formula & space group & system & expt. & method & remark & electrical resistivity at 300 K [uOhm cm] \\
\hline
Y3Ru2Cd & P4/mmm & - & - & DFT-r2SCAN & doubtful & 15.8 \\
Zr$_{4}$GeC$_{2}$P & P$\bar{6}$m2 & - & - & DFT-PBEsol & - & 31.4 \\
alpha-ZrSi & Pnma & - & resistivity 49.4 μΩ cm (B27) & DFT-PBEsol & - & 19.1 \\
orthorhombic OsB$_{2}$ & - & under 6 GPa & OsB2 (orthorhombic, Pmmn) at ambient pressure: resistivity 36 μΩ cm (ceramic, 300 K, four-probe ac resistivity) & DFT-r2SCAN & - & 24.2 \\
La-Y-Pt-Cu compound LaYPtCu & Amm2 & - & - & DFT-r2SCAN & - & 33.8 \\
hafnium tantalum niobium carbide (Hf$_{3}$Ta$_{2}$NbC$_{6}$) & P$\bar{3}$m1 & at the lattice parameters of Ti$_{3}$Ta$_{2}$NbC$_{6}$ & - & DFT-r2SCAN & - & 12.7 \\
PtAu & P4/mmm & 1 + 1 superlattice & Au0.5Pt0.5 (alloy): resistivity 43.5 μΩ cm (quenched single-phase solid solution, approximate maximum near 50% Au) & DFT-r2SCAN & - & 5.3 \\
Pt-Cu-Al compound Pt$_{2}$Cu$_{3}$Al$_{3}$ & P$\bar{6}$2m & at the lattice parameters of Ni$_{2}$Cu$_{3}$Al$_{3}$ & - & DFT-r2SCAN & - & 9.5 \\
Ti4W3Al & Pmmm & - & - & DFT-PBEsol & - & 36.1 \\
Ta-Zn-Al compound TaZnAl$_{2}$ & P4/mmm & - & - & DFT-r2SCAN & - & 12.7 \\
Ni-Al compound NiAl$_{2}$ & I4/mcm & - & - & DFT-PBEsol & - & 8.5 \\
Ca-Y-Ag-Ga compound CaYAg$_{2}$Ga$_{4}$ & Amm2 & - & - & DFT-PBEsol & - & 25.3 \\